Simulation summary

| Compound | Symmetry | Functional | Modulus of elasticity in shear [GPa] | Modulus of elasticity in tension [GPa] | expt. |
|---|---|---|---|---|---|
| B19 AuCd | - | r²SCAN | 18 | 52 | - |
| Zn2Cr5(PO4)6 | No. 2 | r²SCAN+U | 68 | 177 | - |
| YAgSb | F-43m | r²SCAN+rVV10 | 14 | 38 | - |
| TmNiSi2 | No. 63 | r²SCAN | 72 | 184 | - |
| cubic perovskite TlCdF3 | - | r²SCAN | 23 | 62 | shear modulus 22.53 GPa (perovskite (cubic), 298 K, Hill average from single-crystal constants, ultrasonic pulse) |
| ZnCr2O4 | Fd-3m | r²SCAN+U | 79 | 209 | - |
| Pd13Te3 | No. 227 | r²SCAN | 25 | 71 | - |
| CrMnB2 | No. 38 | r²SCAN | 214 | 503 | - |
| BaMnO2I | No. 63 | r²SCAN+U | 21 | 53 | - |
| Ni2RhS4 | Imma | r²SCAN+rVV10 | 49 | 129 | - |
| ErZnIn | No. 194 | r²SCAN | 49 | 121 | - |
| LiGe2VO6 | P21/c | r²SCAN | 60 | 151 | - |
| LuInO3 | No. 185 | r²SCAN | 65 | 173 | - |
| Ti3GeC | No. 63 | r²SCAN | 106 | 262 | - |
| alpha-GeTe | - | r²SCAN+rVV10 | 29 | 68 | shear modulus 20 GPa (resonant ultrasound spectroscopy at room temperature), Young's modulus 50.9 GPa (resonant ultrasound spectroscopy at room temperature) |
| Ba2Ta15O32 | No. 148 | r²SCAN | 79 | 201 | - |
| La2GaGe2 | No. 12 | r²SCAN+rVV10 | 44 | 110 | - |
| Ti2TaGe2 | P4/mbm | r²SCAN | 98 | 244 | - |
| NaV3O7 | No. 31 | r²SCAN+U | 26 | 65 | - |
| NbVO5 | Cc | r²SCAN | 32 | 78 | - |
| HfTiSb | No. 62 | r²SCAN | 60 | 155 | - |
| Zr | No. 225 | r²SCAN | 33 | 89 | Zr (P63/mmc): Young's modulus 96.5 GPa (tempered at 650 F); Zr (α (hcp), P63/mmc): shear modulus 36 GPa |
| Mg30ZnNiO32 | P4/mmm | r²SCAN+U | 132 | 314 | - |
| Cs2NaInF6 | No. 225 | r²SCAN | 22 | 56 | - |
| Cu3Au-type TiPt3 | - | r²SCAN | 117 | 306 | - |
| tetragonal Zn2TiO4 | - | r²SCAN+rVV10 | 65 | 174 | - |
| Ag4Hg3Sn2Se9 | No. 1 | r²SCAN+rVV10 | 10 | 27 | - |
| ScHf3 | P63/mmc | r²SCAN | 60 | 150 | - |
| InGa2Te3 | No. 12 | r²SCAN | 10 | 24 | - |
| Y5Co5Ga | No. 63 | r²SCAN+rVV10 | 29 | 79 | - |
| KNb3O8 | No. 14 | r²SCAN | 45 | 115 | - |
| Ba2Ag3In | No. 8 | r²SCAN | 12 | 33 | - |